| formula | symmetry | method | remark | result | experimental value |
|---|---|---|---|---|---|
| Co<sub>2</sub>PdPtCu<sub>4</sub> | P4mm, #99 | SevenNet-0 (machine-learned potential) | - | G<sub>Hill</sub> 45.32 GPa; E<sub>VRH</sub> 123.6 GPa; stiffness matrix element C11 245.8 GPa; stiffness matrix element C12 89.74 GPa; stiffness matrix element C13 131.2 GPa; stiffness matrix element C33 170.9 GPa | - |
| Mo<sub>4</sub>Ag | Fmmm, #69 | PET-MAD-S 1.6 (machine-learned potential) | - | G<sub>Hill</sub> 42.76 GPa; E<sub>VRH</sub> 118.6 GPa | - |
| MoPdGe | P-62m | PET-OMAD-S (machine-learned potential) | - | G<sub>Hill</sub> 76.09 GPa; E<sub>VRH</sub> 203.4 GPa; stiffness matrix element C11 297.6 GPa; stiffness matrix element C12 155.8 GPa; stiffness matrix element C13 171.4 GPa; stiffness matrix element C33 278.4 GPa | - |
| ordered Hf<sub>0.5</sub>Zr<sub>0.5</sub>SnO<sub>4</sub> | P-4m2, #115 | MACE-MPA-0 (machine-learned potential) | - | G<sub>Hill</sub> 31.83 GPa; E<sub>VRH</sub> 89.30 GPa; stiffness matrix element C11 258.5 GPa; stiffness matrix element C12 98.61 GPa; stiffness matrix element C13 120.8 GPa; stiffness matrix element C33 189.1 GPa | - |
| Sr | C2/m | rev-vdW-DF2 | doubtful: differences from other cells or methods may come from unequal k-meshes, smearings or other settings | G<sub>Hill</sub> 6.81 GPa; E<sub>VRH</sub> 17.10 GPa | Sr (Fm-3m): shear modulus 6.08 GPa; Sr (fcc, Fm-3m): Young's modulus 15.69 GPa |
| CsCl-type RuSi | - | DFT (r2SCAN) | - | G<sub>Hill</sub> 117.2 GPa; E<sub>VRH</sub> 309.0 GPa; energy difference ΔE with respect to the P213 phase 12.08 meV atom⁻¹ | - |
| 2H-WTe2 | P63/mmc | rVV10 | - | G<sub>Hill</sub> 28.91 GPa; E<sub>VRH</sub> 70.17 GPa; stiffness matrix element C11 121.4 GPa; stiffness matrix element C12 26.26 GPa; stiffness matrix element C13 14.21 GPa | WTe2 (Pmn21): Young's modulus 149.1 GPa (monolayer) |
| CuZnO2 | P-4m2 | SevenNet-l3i5 (machine-learned potential) | - | G<sub>Hill</sub> 18.44 GPa; E<sub>VRH</sub> 52.75 GPa; stiffness matrix element C11 161.8 GPa; stiffness matrix element C12 100.5 GPa; stiffness matrix element C13 121.5 GPa; stiffness matrix element C33 130.9 GPa | - |
| ordered Zr<sub>1.5</sub>Ti<sub>0.5</sub>N | Pm, #6 | PET-MAD-S 1.6 (machine-learned potential) | - | G<sub>Hill</sub> 84.60 GPa; E<sub>VRH</sub> 216.1 GPa; Poisson's ratio (Hill) 0.278; aggregate compressional wave velocity V<sub>P</sub> 6.554 km s⁻¹; S-wave velocity of the polycrystalline material 3.637 km s⁻¹; elastic-constant Debye temperature T<sub>D</sub> 487.7 K | - |
| Mo3Co2Ni | Cmmm | PET-OMat-S (machine-learned potential) | - | G<sub>Hill</sub> 103.9 GPa; E<sub>VRH</sub> 272.6 GPa | - |
| ordered Sn<sub>0.25</sub>Ge<sub>0.375</sub>Si<sub>0.375</sub> | P3m1, #156 | PET-OMAD-S (machine-learned potential) | - | G<sub>Hill</sub> 29.99 GPa; E<sub>VRH</sub> 77.60 GPa; stiffness matrix element C11 106.2 GPa; stiffness matrix element C12 44.06 GPa; stiffness matrix element C13 34.83 GPa; stiffness matrix element C33 125.7 GPa | - |
| cubic CaTiO<sub>3</sub> | Pm-3m, #221 | DFT (r2SCAN) | - | G<sub>Hill</sub> 116.5 GPa; E<sub>VRH</sub> 291.3 GPa; stiffness matrix element C11 372.1 GPa; stiffness matrix element C12 106.0 GPa; stiffness matrix element C44 106.5 GPa | CaTiO3 (perovskite, Pnma): shear modulus 104 GPa (isotropic aggregate) |
| galena (PbS) | Fm-3m, #225 | DFT-PBE | - | G<sub>Hill</sub> 30.40 GPa; E<sub>VRH</sub> 76.57 GPa; stiffness matrix element C11 125.8 GPa; stiffness matrix element C12 16.72 GPa; stiffness matrix element C44 20.11 GPa | shear modulus 33 GPa (cubic, polycrystal, 293 K), Young's modulus 71.5 GPa (galena), C11 126 GPa (cubic, single crystal, 298 K), C12 29.8 GPa (galena, single crystal, 298 K), C44 23 GPa (300 K) |
| La2FeAlO6 | P4/mmm | CHGNet 0.3.0 (machine-learned potential) | - | G<sub>Hill</sub> 77.84 GPa; E<sub>VRH</sub> 201.6 GPa; stiffness matrix element C11 272.6 GPa; stiffness matrix element C12 103.0 GPa; stiffness matrix element C13 114.2 GPa; stiffness matrix element C33 269.2 GPa | - |
| ordered In<sub>0.5</sub>Al<sub>0.5</sub>P<sub>0.5</sub>As<sub>0.5</sub> | Pmm2, #25 | MACE-MPA-0 (machine-learned potential) | - | G<sub>Hill</sub> 31.19 GPa; E<sub>VRH</sub> 81.95 GPa | - |
| ordered Pt<sub>2</sub>Ge<sub>1.5</sub>Si<sub>1.5</sub> | Pm, #6 | SevenNet-0 (machine-learned potential) | - | G<sub>Hill</sub> 18.53 GPa; E<sub>VRH</sub> 52.55 GPa | - |
| ordered Ga<sub>0.8</sub>Al<sub>0.2</sub>Sb<sub>0.2</sub>As<sub>0.8</sub> | I-4m2, #119 | SevenNet-l3i5 (machine-learned potential) | - | G<sub>Hill</sub> 27.40 GPa; E<sub>VRH</sub> 70.94 GPa; stiffness matrix element C11 99.51 GPa; stiffness matrix element C12 31.55 GPa; stiffness matrix element C13 43.89 GPa; stiffness matrix element C33 80.53 GPa | - |
| InGa<sub>2</sub>B<sub>2</sub>N<sub>5</sub> | I-4m2, #119 | PET-MAD-S 1.6 (machine-learned potential) | - | G<sub>Hill</sub> 125.3 GPa; E<sub>VRH</sub> 318.4 GPa; stiffness matrix element C11 430.8 GPa; stiffness matrix element C12 67.17 GPa; stiffness matrix element C13 165.7 GPa; stiffness matrix element C33 439.5 GPa | - |
| LiInCo<sub>4</sub>Se<sub>8</sub> | F-43m, #216 | DFT-PBEsol | - | G<sub>Hill</sub> 32.13 GPa; E<sub>VRH</sub> 85.11 GPa; stiffness matrix element C11 109.1 GPa; stiffness matrix element C12 66.72 GPa; stiffness matrix element C44 42.46 GPa; Poisson's ratio (Hill) 0.325 | - |
| Sn2GeSi | R3m | GFN1-xTB (tight binding) | - | G<sub>Hill</sub> 14.17 GPa; E<sub>VRH</sub> 38.78 GPa; stiffness matrix element C11 63.39 GPa; stiffness matrix element C12 43.65 GPa; stiffness matrix element C13 34.51 GPa; stiffness matrix element C33 93.99 GPa | - |
| Cd2Nb2O7 | Fd-3m | MACE-MPA-0 (machine-learned potential) | - | G<sub>Hill</sub> 73.05 GPa; E<sub>VRH</sub> 188.9 GPa; stiffness matrix element C11 245.5 GPa; stiffness matrix element C12 105.9 GPa; stiffness matrix element C44 75.27 GPa; Poisson's ratio (Hill) 0.293 | - |
| HfVO4 | P21/c | MACE-MPA-0 (machine-learned potential) | - | G<sub>Hill</sub> 95.42 GPa; E<sub>VRH</sub> 249.7 GPa; Poisson's ratio (Hill) 0.308; aggregate compressional wave velocity V<sub>P</sub> 6.995 km s⁻¹; S-wave velocity of the polycrystalline material 3.684 km s⁻¹; elastic-constant Debye temperature T<sub>D</sub> 542.5 K | - |
| lonsdaleite Si | - | PET-MAD-S 1.6 (machine-learned potential) | - | G<sub>Hill</sub> 55.51 GPa; E<sub>VRH</sub> 137.4 GPa; energy difference ΔE with respect to the R-3 phase -207.4 meV atom⁻¹ | Si (Fd-3m): shear modulus 64 GPa (300 K), Young's modulus 165 GPa |
| ordered Ta<sub>0.5</sub>Nb<sub>0.5</sub>Ni<sub>3</sub> | Pmm2, #25 | SevenNet-l3i5 (machine-learned potential) | - | G<sub>Hill</sub> 56.65 GPa; E<sub>VRH</sub> 155.7 GPa; Poisson's ratio (Hill) 0.374; aggregate compressional wave velocity V<sub>P</sub> 5.172 km s⁻¹; S-wave velocity of the polycrystalline material 2.321 km s⁻¹; elastic-constant Debye temperature T<sub>D</sub> 337.1 K | - |
| PtNiGe | Amm2, #38 | MACE-MPA-0 (machine-learned potential) | - | G<sub>Hill</sub> 29.44 GPa; E<sub>VRH</sub> 83.44 GPa; Poisson's ratio (Hill) 0.417; aggregate compressional wave velocity V<sub>P</sub> 4.019 km s⁻¹; S-wave velocity of the polycrystalline material 1.516 km s⁻¹; elastic-constant Debye temperature T<sub>D</sub> 212.0 K | - |
| ordered Cd<sub>0.5</sub>Zn<sub>0.5</sub>Te | P3m1, #156 | DFT-PBE | - | G<sub>Hill</sub> 16.22 GPa; E<sub>VRH</sub> 42.61 GPa; stiffness matrix element C11 59.24 GPa; stiffness matrix element C12 28.53 GPa; stiffness matrix element C13 22.88 GPa | - |
| hcp Fe | - | MEAM (force field) | - | G<sub>Hill</sub> 46.78 GPa; E<sub>VRH</sub> 128.8 GPa; stiffness matrix element C11 234.7 GPa; stiffness matrix element C12 157.9 GPa; stiffness matrix element C13 124.5 GPa; stiffness matrix element C33 281.7 GPa | Fe (Im-3m): shear modulus 82 GPa (polycrystal, electrolytic); Fe (α, Im-3m): Young's modulus 210 GPa (293 K) |
| ordered W<sub>0.5</sub>Mo<sub>0.5</sub>Se<sub>2</sub> | P-6m2, #187 | optB88-vdW | - | G<sub>Hill</sub> 29.92 GPa; E<sub>VRH</sub> 74.17 GPa; stiffness matrix element C11 171.2 GPa; stiffness matrix element C12 41.33 GPa; stiffness matrix element C13 11.96 GPa | - |
| Al2AsSb | P3m1 | revPBE | - | G<sub>Hill</sub> 32.15 GPa; E<sub>VRH</sub> 80.41 GPa; stiffness matrix element C11 99.86 GPa; stiffness matrix element C12 34.08 GPa; stiffness matrix element C13 24.69 GPa | - |
| Zn<sub>3</sub>SeTe<sub>2</sub> | I-4m2, #119 | PBEsol+D3 | - | G<sub>Hill</sub> 25.26 GPa; E<sub>VRH</sub> 66.36 GPa; stiffness matrix element C11 100.4 GPa; stiffness matrix element C12 30.09 GPa; stiffness matrix element C13 48.93 GPa | - |
| MoTiN<sub>2</sub> | P4/mmm, #123 | PET-OMat-S (machine-learned potential) | - | G<sub>Hill</sub> 83.43 GPa; E<sub>VRH</sub> 227.7 GPa; stiffness matrix element C11 408.4 GPa; stiffness matrix element C12 298.7 GPa; stiffness matrix element C13 151.1 GPa; stiffness matrix element C33 503.9 GPa | - |
| Hf3TaC4 | P4/mmm | PET-MAD-S 1.6 (machine-learned potential) | - | G<sub>Hill</sub> 168.2 GPa; E<sub>VRH</sub> 405.3 GPa; stiffness matrix element C11 444.3 GPa; stiffness matrix element C12 167.2 GPa; stiffness matrix element C13 75.39 GPa; stiffness matrix element C33 537.5 GPa | - |